Calculated properties

We ran PBE+D3(BJ) on TiS2 (P-3m1) and found that its average Fermi velocity is 3.351 10⁵ m/s.
We ran MS2 on CdI2-type PdTe2 (at 1 GPa) (remark: doubtful) and found that its average Fermi velocity is 6.313 10⁵ m/s.
When AuGaO2 (P3m1) is calculated with PBE+U+D3(BJ), the average Fermi velocity is 1.288 10⁵ m/s.
We ran DFT-r2SCAN on Ge (P6_3/mmc, hexagonal) (remark: doubtful) and found that its average Fermi velocity is 13.11 10⁵ m/s.
We ran DFT-PBE on InGaN2 (P4/mmm, tetragonal) (on the lattice of InScN2) and found that its average Fermi velocity is 3.339 10⁵ m/s, its G_VRH is 83.20 GPa, its VRH-averaged elastic modulus E is 205.4 GPa, its C11 is 278.6 GPa, its C12 is 21.65 GPa and its C13 is 96.53 GPa.
In the lab, unstrained TbH2 (Fm-3m) shows an ordered moment of 7.6 μB (for Tb, 4.6 K, neutron diffraction). When fluorite-type TbH2 (-2.25% biaxial strain in the (111) plane) is calculated with DFT-PBEsol (remark: not the ground state), the average Fermi velocity is 0.627 10⁵ m/s, the spin polarization near EF is -91.30 %, the maximum spin magnetic moment on a single atom is 5.789 μB, the strain-induced change in total energy is -3.654 meV per atom and the average of the two in-plane principal stresses (tension taken as positive) is -4.223 GPa.
When Hf3Ag (Pm-3m, cubic) is calculated with DFT-r2SCAN (remark: doubtful), the average Fermi velocity is 2.234 10⁵ m/s.
We ran PW91 on hcp Cd (remark: doubtful) and found that its average Fermi velocity is 14.06 10⁵ m/s.
When auricupride (AuCu3) (+1.6% biaxial strain in the (001) plane, other dimensions held) is calculated with DFT-PBEsol (remark: doubtful), the average Fermi velocity is 8.218 10⁵ m/s.
When MnCoPd (I4mm, tetragonal) is calculated with DFT-PBEsol, the average Fermi velocity is 2.428 10⁵ m/s and the maximum spin magnetic moment on a single atom is 2.949 μB.
We ran AM05 on LaPb3 (Pm-3m, cubic) (on the lattice of LaSn3) (remark: doubtful) and found that its average Fermi velocity is 5.815 10⁵ m/s.
We ran PW91 on B2 TiFe (at 8 GPa) and found that its average Fermi velocity is 4.347 10⁵ m/s, its intraband plasma frequency ωp (isotropic average) is 3.926 eV and its orientation-averaged ρλ product is 18.22 10⁻¹⁶ Ω m².